| Crystal | Symmetry | System | Theory | Remark | Top optical phonon [cm-1] | measured |
|---|---|---|---|---|---|---|
| β-PbO2 | P42/mnm | - | WC | without LO-TO splitting | 589 | highest zone-centre phonon 653 cm⁻¹ (Raman) |
| WC-type NbN | P-6m2 | +1% uniaxial strain along [0001], other dimensions held | DFT-PBE | without LO-TO splitting | 503 | - |
| Al1 C1 In1 | F-43m, No. 216 | - | PBE+D3 | without LO-TO splitting | 209 | - |
| O4 Sc1 Ta1 | P-1, No. 2 | - | SevenNet-l3i5 (machine-learned potential) | without LO-TO splitting | 768 | - |
| ordered Mg$_{0.5}$Cd$_{0.25}$Zn$_{0.25}$O | P4/mmm, No. 123 | -1.5% (001) biaxial strain | DFT (LDA) | without LO-TO splitting | 621 | - |
| As1 Cd2 I1 | P3m1, No. 156 | [0001]–[1-100] shear strain: +1.5% | PET-OMAD-S+D3(BJ) (machine-learned potential) | without LO-TO splitting | 225 | - |
| RuPt | R-3m | +0.5% biaxial strain in the (0001) plane | PET-MAD-S 1.6 (machine-learned potential) | without LO-TO splitting | 224 | - |
| N5 Nb2 Ta1 Ti2 | C2/m, No. 12 | - | SevenNet-l3i5 (machine-learned potential) | without LO-TO splitting | 575 | - |
| Nb1 Te2 | - | nanosheet | DFT-PBEsol | without LO-TO splitting | 255 | - |
| VNb2TaSi4 | Pmm2 | - | PET-MAD-S 1.6 (machine-learned potential) | doubtful: it relaxed to a cell whose proportions differ from the given one's by over 8%; without LO-TO splitting | 421 | - |
| ordered Cd$_{0.75}$Zn$_{0.25}$Se | P-43m, No. 215 | - | DFT-PBE | without LO-TO splitting | 180 | - |
| ordered CrW$_{0.5}$Mo$_{0.5}$N$_2$ | P3m1, No. 156 | - | PET-OMat-S (machine-learned potential) | without LO-TO splitting | 621 | - |
| BaCaZr2O6 | Amm2 | - | DFT-PBEsol | without LO-TO splitting | 767 | - |
| Pt1 Te2 | - | nanosheet, ε$_{biax}$ = +2% in plane | revPBE | without LO-TO splitting | 168 | - |
| RbLaS2 | R-3m | +1% biaxial strain in the (0001) plane | DFT-PBE | without LO-TO splitting | 229 | - |
| Ga1 P1 Se4 | I-4, No. 82 | - | DFT-PBE | without LO-TO splitting | 405 | - |
| Ge1 S2 | Pa-3, No. 205 | in the unit cell of SnS$_2$ | optB88-vdW | without LO-TO splitting | 445 | - |
| ZrGeO4 | I-4m2 | +1.5% biaxial strain in the (110) plane | DFT (LDA) | without LO-TO splitting | 735 | unstrained ZrGeO4 (I41/a): highest zone-centre phonon 802 cm⁻¹ (powder, Raman spectroscopy) |
| rock salt ScN | Fm-3m, No. 225 | - | PET-OMat-S (machine-learned potential) | without LO-TO splitting | 278 | ScN (Fm-3m): highest zone-centre phonon 340.7 cm⁻¹ (film, spectroscopic ellipsometry) |
| B2 ScRu | - | - | DFT-PBE | without LO-TO splitting | 209 | - |
| Si | C2/m, No. 12 | - | DFT (r2SCAN) | without LO-TO splitting | 542 | Si (Fd-3m): highest zone-centre phonon 520 cm⁻¹ (Raman scattering) |
| ordered In$_{0.25}$Ga$_{0.75}$Se$_{0.75}$S$_{0.25}$ | P3m1, No. 156 | uniaxial strain ε = +1.5% along [0001] | PBE+D3(BJ) | without LO-TO splitting | 300 | - |
| Ru1 Si2 | Fm-3m, No. 225 | - | optB88-vdW | without LO-TO splitting | 241 | - |
| cubic AlP | - | -3% biaxial strain in (110), no Poisson relaxation | GFN1-xTB (tight binding) | without LO-TO splitting | 418 | unstrained AlP (zincblende, F-43m): zone-centre TO phonon 54.5 meV |
| Cd1 S1 Se1 Sn1 | Pmm2, No. 25 | - | PET-OMAD-S (machine-learned potential) | without LO-TO splitting | 160 | - |
| Ca1 O6 Sn1 Ti2 | P4/mmm, No. 123 | - | DFT-PBE | without LO-TO splitting | 737 | - |
| trigonal Te | - | +0.8% (0001) biaxial strain | PBE+D3 | without LO-TO splitting | 127 | unstrained Te (hexagonal (trigonal) tellurium, P3121): highest zone-centre phonon 141.1 cm⁻¹ (Raman) |
| As1 Br1 Zn2 | R3m, No. 160 | [0001]–[1-100] shear strain: +1.5% | PET-OMat-S (machine-learned potential) | doubtful: it relaxed to a cell whose proportions differ from the given one's by over 8%; without LO-TO splitting | 255 | - |
| ordered InP$_{0.5}$As$_{0.5}$ | P3m1, No. 156 | uniaxial strain ε = -1% along [0001] | GFN1-xTB (tight binding) | without LO-TO splitting | 329 | - |
| wurtzite GaSb | P6$_3$mc, No. 186 | -0.5% (0001) biaxial strain | PET-OMAD-S+D3(BJ) (machine-learned potential) | without LO-TO splitting | 227 | unstrained GaSb (zinc blende, F-43m): highest zone-centre phonon 225.6 cm⁻¹ (Raman scattering) |
| ordered Ge$_{0.125}$Si$_{0.875}$C | Pm, No. 6 | - | DFT (r2SCAN) | without LO-TO splitting | 915 | - |
| LiNbO2 | P63/mmc | +1% biaxial strain in the (0001) plane | DFT-PBE | without LO-TO splitting | 673 | - |